Compound  Space group  System  Method  Average volume per atom [Å³/atom]  experimental value
orthorhombic intermetallic Ca3Co2Sn7  Cmmm, #65  -  r²SCAN  24.0  -
Ti3GeC2  P63/mmc  -  r²SCAN  12.3  -
triclinic AgCoF6 (silver cobalt fluoride)  P-1, #2  -  r2SCAN+U  13.1  -
tetragonal CuIn8As7S32  I-4, #82  -  r2SCAN+rVV10  24.8  -
orthorhombic intermetallic Mg5NbRh6  Cmmm, #65  -  r²SCAN  14.9  -
half-Heusler TiRhSb  F-43m, #216  -  r²SCAN  19.0  -
B20 RuGe  -  -  r²SCAN  14.3  -
La4Ga2O  I4/mmm  -  r2SCAN+rVV10  27.4  -
triclinic Cu5V2O10 (copper vanadium oxide)  P-1, #2  -  r2SCAN+U+rVV10  11.8  Cu5V2O10 (P21/c): volume 11.50 Å³/atom (diffraction)
orthorhombic NdRhGe (neodymium rhodium germanide)  Pnma, #62  -  r²SCAN  19.9  -
PtSi15C16  I-42m  -  r²SCAN  10.5  -
2H-AgCoO2  P63/mmc  -  r2SCAN+rVV10  10.8  -
Cu8Au2Si  C2/m  -  r²SCAN  12.7  -
hexagonal intermetallic PrPt5  P6/mmm, #191  -  r²SCAN  18.5  volume 18.10 Å³/atom (diffraction)
monoclinic Sc2GeO5  C2/c, #15  -  HSE06  12.5  -
triclinic Ag16Al15BSe8S24  P1, #1  -  r2SCANh  21.6  -
Li2Mg2Si4O11  P-1  -  r²SCAN  10.7  -
NdRh6Sb4  P-6m2  -  r²SCAN  18.3  -
monoclinic Lu31YO32(O2)16  Cm, #8  -  r²SCAN  12.1  -
rhombohedral Sc5C2N2  R-3m, #166  without spin polarization  r²SCAN  13.8  -
trigonal intermetallic Re2Fe7  P-3m1, #164  -  r²SCAN  12.2  -
rhombohedral manganese titanate  R3c, #161  -  r2SCAN+U+rVV10  10.7  MnTiO3 (R-3): volume 10.89 Å³/atom (diffraction)
rhombohedral CaCu3V4O12 (calcium copper vanadium oxide)  R-3, #148  -  r2SCAN+U  9.7  CaCu3V4O12 (Im-3): volume 9.66 Å³/atom (diffraction)
ZrSiO4  I41/amd  -  r2SCAN+rVV10  10.9  volume 10.91 Å³/atom (diffraction)
rhombohedral intermetallic Li3Rh2Bi2  R3m, #160  -  r²SCAN  17.8  -
ScFeC2  P4/nmm  -  r²SCAN  10.3  -
tetragonal K2BeGeTe4  I-42m, #121  -  r2SCAN+rVV10  30.2  -
InAsS  Pnma  -  vdW-DF3-opt2  24.6  -
Nb5B6  Cmmm  -  r²SCAN  10.8  -
hexagonal intermetallic HoPtIn  P-62m, #189  -  r²SCAN  21.3  -
Ba3IrO5  Immm  -  r²SCAN  16.7  -
Mg2Rh3Ga  Cmmm  -  r²SCAN  14.2  -